* Pb5Sn2S5Se2 (space group R3m, no. 160): DFT (r2SCAN) (remark: without LO-TO splitting) top zone-centre optical mode 235 cm^-1
* CsRbK2Cd4As4 (space group C2/m, no. 12): BEEF-vdW (remark: without LO-TO splitting) top zone-centre optical mode 179 cm^-1
* MoNi6Zn (space group P4/mmm, no. 123), on the lattice of MoPd6Zn: DFT (r2SCAN) (remark: without LO-TO splitting) top zone-centre optical mode 183 cm^-1
* boron monosulfide (space group Fmm2, no. 42): r²SCAN+D3(BJ) (remark: without LO-TO splitting) top zone-centre optical mode 1016 cm^-1; vs measured: BS (rhombohedral, gamma-GaS type, R-3m): highest zone-centre phonon = 1047 cm⁻¹ (powder, 300 K, Raman spectroscopy)
* C49 hafnium digermanide: MACE-MPA-0 (machine-learned potential) (remark: without LO-TO splitting) top zone-centre optical mode 216 cm^-1
* MgCu2SiSeTe3 (space group Cm, no. 8): DFT (r2SCAN) (remark: without LO-TO splitting) top zone-centre optical mode 368 cm^-1
* CdMg2S2Se (space group R3m), at 2 GPa: HISS (remark: without LO-TO splitting) top zone-centre optical mode 364 cm^-1
* CoAsS (space group Pmn21), +3.6% shear strain between [010] and [001]: CHGNet 0.3.0 (machine-learned potential) (remark: without LO-TO splitting) top zone-centre optical mode 247 cm^-1
* C40 tungsten silicide: hybrid DFT (HSE06) (remark: without LO-TO splitting) top zone-centre optical mode 432 cm^-1; vs measured: WSi2 (I4/mmm): highest zone-centre phonon = 450 cm⁻¹ (film, Raman scattering)
* TaNi5 (space group Cmmm, no. 65): hybrid DFT (HSE06) (remark: without LO-TO splitting) top zone-centre optical mode 268 cm^-1
* SrGeNb2O8 (space group C2/m, no. 12), -1% biaxial strain in the (001) plane: DFT (r2SCAN) (remark: without LO-TO splitting) top zone-centre optical mode 918 cm^-1
* 2H delafossite silver aluminium oxide: r²SCAN+D3(BJ) (remark: without LO-TO splitting) top zone-centre optical mode 817 cm^-1; vs measured: AgAlO2 (3-layer polytype, R-3m): highest zone-centre phonon = 711 cm⁻¹ (powder, Raman)
* RbK3Zn2As2H2 (space group Pm), -1.2% uniaxial strain along [001]: DFT (r2SCAN) (remark: without LO-TO splitting) top zone-centre optical mode 1306 cm^-1
* nitrogen(IV) oxide (space group Im-3, no. 204): PET-MAD-S 1.6+D3(BJ) (machine-learned potential) (remark: without LO-TO splitting) top zone-centre optical mode 1783 cm^-1; vs measured: highest zone-centre phonon = 1724 cm⁻¹ (Raman)
* Co2NiAl3 (space group C2/m, no. 12), -3% biaxial strain in the (001) plane: DFT (PBEsol) (remark: without LO-TO splitting) top zone-centre optical mode 442 cm^-1
* rock-salt CaO (space group Fm-3m), -2% biaxial strain in the (110) plane: DFT (r2SCAN) (remark: without LO-TO splitting) top zone-centre optical mode 341 cm^-1; vs measured: unstrained CaO (Fm-3m): highest zone-centre phonon = 295 cm⁻¹ (infrared dielectric response)
* Li4AgCl5 (space group R3m, no. 160), +2% uniaxial strain along [1-100], other dimensions held: DFT (PBEsol) (remark: without LO-TO splitting) top zone-centre optical mode 408 cm^-1
* KMgZnBO3Br2 (space group R3, no. 146): SevenNet-l3i5 (machine-learned potential) (remark: without LO-TO splitting) top zone-centre optical mode 1208 cm^-1
* ordered CdSe0.2Te0.8 (space group R3m, no. 160): Stillinger-Weber (force field) (remark: without LO-TO splitting) top zone-centre optical mode 234 cm^-1
* Pb2AlTaO6 (space group Fm-3m), at 1.5 GPa: SevenNet-0 (machine-learned potential) (remark: without LO-TO splitting) top zone-centre optical mode 823 cm^-1
* InSn (space group P4/mmm), -2% uniaxial strain along [100]: hybrid DFT (HSE06) (remark: doubtful: the k-mesh, or the interpolation on it, may be too coarse; without LO-TO splitting) top zone-centre optical mode 83 cm^-1
* Rb2HfBr4I2 (space group C2/m, no. 12), +2.4% uniaxial strain along [010]: DFT (PBEsol) (remark: without LO-TO splitting) top zone-centre optical mode 194 cm^-1
* cubic calcium titanium trioxide (space group Pm-3m, no. 221): DFT (r2SCAN) (remark: without LO-TO splitting) top zone-centre optical mode 589 cm^-1
* Ba2ZnTe2F2 (space group P-4m2, no. 115), +1.12% shear strain between [001] and [100]: DFT (PBEsol) (remark: without LO-TO splitting) top zone-centre optical mode 255 cm^-1